Computed values

With GGA-PBEsol, we obtain for the (100) surface of TaTe4 [P4/mcc] (19.9 Å film) (remark: doubtful: it includes the strain energy of another functional's geometry) a surface formation energy of 0.2 J m⁻².
With optB88-vdW, we obtain for Se_Te (next to 2 Bi and 1 Sb) in a sheet of BiSbTe3 (1 in 12) (remark: doubtful) an electron affinity of 4.7 eV.
Calculations on Cu_Fe in FeLiP [P4/nmm, No. 129] (1 in 8) with vdW-DF yield a near-Fermi-level density of states (DOS, window half-width ≈ 0.4 eV) of 0.404 states/eV per atom.
With GGA-PBEsol, we obtain for the (110) facet of rock-salt magnesium selenide (9.7 Å film) a VBM depth below vacuum of 4.9 eV.
With GGA-PBEsol, we obtain for ordered Mg0.5Zn0.5Se [R3m, No. 160] a me* of 0.13 m_e.
Calculations on ellisite (Tl3AsS3) [R3m] with r²SCAN yield a crystal density of 6.735 g/cm^3, an avg. NN distance rNN of 2.596 Å, a unit cell dimension a of 9.698 Å, a cell parameter along the c axis of 7.121 Å and a mean nearest-neighbour distance of S of 2.259 Å. When Tl3AsS3 (R3m) is measured, the density is 7.04 g/cm³ (ellisite, X-ray density, X-ray diffraction) and a = 9.571, c = 6.989 Å (ellisite, hexagonal axes, X-ray diffraction).
With optB86b-vdW, we obtain for a thin (110)-oriented layer of tantalum monocarbide (TaC) (about 8 Å thick, with Nb for the outermost Ta) a WF of 4.0 eV.
Calculations on the (10-10) facet of wurtzite magnesium telluride (11.9 Å film) with r²SCAN+D4 yield an electron affinity of 3.0 eV.
Calculations on the (100) facet of Zn3Cd2MgO6 [C2, No. 5] (5.1 Å film) with r²SCAN yield a VBM depth below vacuum of 5.7 eV.
With HSE06@PBE, we obtain for neutral Se_Te in a sheet of ordered GaTe0.5Se0.5 (36-atom cell) a calculated widest band gap in the vicinity of the Fermi level of 2.044 eV and a calculated gap between the highest occupied and lowest unoccupied levels of 2.044 eV.
Calculations on fluorite cadmium(II) fluoride with LDA (VWN) yield a me* of 0.36 m_e. Experimentally, CdF2 (Fm-3m) has an electron mass of 0.4 m_e.
Calculations on rhombohedral antimony [R-3m, No. 166] with r²SCAN yield a volume of 31 Å³ per atom. As measured, it has a volume of 30.14 Å³/atom (diffraction).
With PW91, we obtain for the (100) facet of CdTi [P4/nmm, No. 129] (10.0 Å film) a WF of 3.6 eV.
Calculations on a sheet of Sb3GaSe4Te2 [Cm] (1 layer) with r²SCAN+D3(BJ) yield an avg. NN distance rNN of 2.730 Å, a thickness excluding van der Waals radii of 6.757 Å, a unit cell dimension a of 4.014 Å and a b-axis lattice constant of 7.160 Å.
Calculations on a two-dimensional (2D) nanosheet of 1T-tin(IV) selenide [P-3m1, No. 164] (2 layers) with PBE+D3(BJ) yield an energy of cleavage of 0.4 J m⁻².
With optB88-vdW, we obtain for a two-dimensional (2D) nanosheet of silver nitrite (AgNO2) [Imm2, No. 44] (2 layers) a VBM depth below vacuum of 6.6 eV.
With GGA-PBEsol, we obtain for P_Ge (site 8 of 9) in ordered Sn0.1Ge0.9 [Cm, No. 8] (1 in 27) an energy of substitution of 0.6 eV.
Calculations on neutral Si_Ni in NiLaSi [I41md, No. 109] (30-atom cell) with GGA-PBE yield a near-Fermi-level density of states (DOS, window half-width ≈ 0.4 eV) of 0.783 states/eV per atom.
Calculations on a (11-20) film of In2GaAs3 (about 11 Å thick ({110} on the underlying cubic axes)) with r²SCAN+D4 yield a calculated minimum direct band gap of 1.056 eV.
Calculations on Bi substituting for Ge in Pd2SiGe [Pmc21] (25% Bi) with r²SCAN yield a unit cell dimension a of 3.584 Å, a b-axis lattice constant of 6.331 Å, a cell parameter along the c axis of 5.761 Å, an avg. dopant–NN distance (8 neighbors) of 2.822 Å and a relative change in mean atomic volume of 5.573 %.
With GGA-PBEsol, we obtain for neutral V_Ba in Al2Ba [Fd-3m, No. 227] (24-atom cell, Al-rich) a defect formation enthalpy ΔHf of 1.4 eV.
With GGA-PBEsol, we obtain for ordered PbGe0.5Si1.5C3 [P31m, No. 157] a hole conductivity effective mass (directional harmonic mean) of 0.427 m_e, a shear modulus (VRH average) of 117.7 GPa, an isotropic Young's modulus in the Voigt–Reuss–Hill (VRH) scheme of 285.5 GPa, a frequency of the highest optical mode at Γ in the computed cell of 810.5 cm^-1, an energy relative to the composition-weighted average of GeSiC2 and PbSiC2 in their P3m1 forms of -5.270 meV atom⁻¹ and a Voigt-Reuss-Hill Poisson ratio ν_VRH of 0.213.
Calculations on neutral Co_Si (4-fold site) in NiCoSi4 [R-3m, No. 166] (24-atom cell) with GGA-PBEsol yield a near-Fermi-level density of states (DOS, window half-width ≈ 0.4 eV) of 0.388 states/eV per atom, a spin polarisation near the Fermi level of -11.35 %, a total spin magnetic moment of the cell of 1.808 μ_B and a largest single-site spin moment (m_max) of 1.236 μ_B.
With PBE+D3(BJ), we obtain for Sn3PbO4 [P4mm, No. 99] a calculated widest band gap in the vicinity of the Fermi level of 0.287 eV and a calculated gap between the highest occupied and lowest unoccupied levels of 0.287 eV.
With PET-MAD-S 1.6 (machine-learned potential), we obtain for the (100) facet of BiLaSr [I4/mmm, No. 139] (9.8 Å film) a surface formation energy of 0.7 J m⁻².
With LAK, we obtain for Ru_Co in half-Heusler BiCoHf [F-43m, No. 216] (1 in 8) (remark: doubtful) a total spin magnetic moment of the cell of 0.408 μ_B and a largest single-site spin moment (m_max) of 0.064 μ_B.
Calculations on neutral Nb_Ta (site 3 of 3) in NbTa5N3 [Cm, No. 8] (27-atom cell) with LAK yield a near-Fermi-level density of states (DOS, window half-width ≈ 0.4 eV) of 0.335 states/eV per atom.
Calculations on the (010) facet of GeSi2N4 [P21/m, No. 11] (5.9 Å film) with GGA-PBEsol yield a surface formation energy of 2.5 J m⁻².
Calculations on the (100) facet of rutile-type zirconium dioxide [P42/mnm, No. 136] (7.4 Å film) with r²SCAN (remark: doubtful: it includes the strain energy of another functional's geometry) yield a surface formation energy of 1.4 J m⁻². Measurements on ZrO2 (amorphous) find a mean surface energy of 0.5 J/m² (surface in air, drop solution calorimetry).
Calculations on the (11-20) facet of Al2AgNi [R3m, No. 160] (8.6 Å film) with EAM (force field) yield a surface formation energy of 1.2 J m⁻².
Calculations on the (001) facet of Mo2W [Fmmm, No. 69] (13.4 Å film) with rev-vdW-DF2 yield a near-Fermi-level density of states (DOS, window half-width ≈ 0.2 eV) of 0.792 states/eV per atom.
Calculations on the (11-20) facet of ordered Mg0.2Zn0.8Te [R3m, No. 160] (8.7 Å film) with WC yield an electron affinity of 3.2 eV.